With r2SCAN, we obtain for NaLiHgGe (Pnma) a volume of 21.0 Å³ per atom. Calculations on Sr2FeGaAsO3 (P4/nmm) with r2SCAN yield a volume of 15.3 Å³ per atom. Calculations on Y6O8(O2) (P21/m) with r2SCAN yield a volume of 13.3 Å³ per atom. Calculations on TaN2 (C2/m) with r2SCAN+rVV10 yield a volume of 11.5 Å³ per atom. With r2SCAN, we obtain for YTiN (P-3) a volume of 16.7 Å³ per atom. With r2SCAN+rVV10, we obtain for Ca3Al2As4 (C2/m) a volume of 23.7 Å³ per atom. With r2SCAN, we obtain for CaLa2IrO6 (Pc) a volume of 14.3 Å³ per atom. With r2SCAN, we obtain for BeCN2 (Pnma) a volume of 7.7 Å³ per atom. Calculations on Cr2ReC (R-3m) (no spin) with r2SCAN yield a volume of 10.8 Å³ per atom. Calculations on ordered FeGa1.5Al2.5 (Pc) with r2SCAN yield a volume of 14.9 Å³ per atom. Calculations on BaYCuO3 (P21/m) with r2SCAN yield a volume of 17.6 Å³ per atom. With r2SCAN+rVV10, we obtain for BiAl3O6 (P-31m) a volume of 11.5 Å³ per atom. With r2SCAN+rVV10, we obtain for K2TiO2S (Cmcm) a volume of 18.6 Å³ per atom. Calculations on Rb2K2ZrPo4 (C2/c) with r2SCAN yield a volume of 47.5 Å³ per atom. Calculations on MnBe3 (I4/mmm) with r2SCAN yield a volume of 8.4 Å³ per atom. With r2SCAN, we obtain for Mn2Ti3N5 (I4/mmm) a volume of 9.5 Å³ per atom. Calculations on In3Ge2 (P2/m) with r2SCAN yield a volume of 25.9 Å³ per atom. With r2SCAN, we obtain for ZrMnSn (Pnma) a volume of 20.1 Å³ per atom. With r2SCAN+U, we obtain for CuVF3 (P3) a volume of 12.3 Å³ per atom. Calculations on Co3In3P4 (Cmc21) (spin-restricted) with r2SCAN+rVV10 yield a volume of 16.3 Å³ per atom. When Ti (P63/mmc) is measured, the volume is 17.64 Å³/atom (diffraction). With r2SCAN, we obtain for alpha-Ti (P63/mmc) (no spin) a volume of 17.3 Å³ per atom. With r2SCAN+rVV10, we obtain for Sb4As2Te3 (P-3m1) a volume of 29.4 Å³ per atom. With r2SCAN, we obtain for SrRu2SiBi2 (P-1) a volume of 25.1 Å³ per atom. Calculations on CaNi2Si2 (I4/mmm) with r2SCAN yield a volume of 15.1 Å³ per atom. With r2SCAN+rVV10, we obtain for BaFe2GeSe6 (P4212) a volume of 28.9 Å³ per atom. With r2SCAN+rVV10, we obtain for Al2RhSe5 (P21/m) a volume of 24.1 Å³ per atom. With PBEsol, we obtain for LiNbFeGa (F-43m) a volume of 12.8 Å³ per atom. With r2SCAN, we obtain for CoNi8 (I4/mmm) a volume of 10.5 Å³ per atom. Calculations on Cr2Ge (I4/mmm) with r2SCAN yield a volume of 14.4 Å³ per atom. Calculations on BaIr2S4 (P21/m) (spin-restricted) with r2SCAN yield a volume of 21.6 Å³ per atom. With r2SCAN+U, we obtain for TaWO5 (C2/c) a volume of 12.2 Å³ per atom. With r2SCAN+rVV10, we obtain for ordered BaTe0.2S0.8 (P63/mmc) a volume of 34.7 Å³ per atom.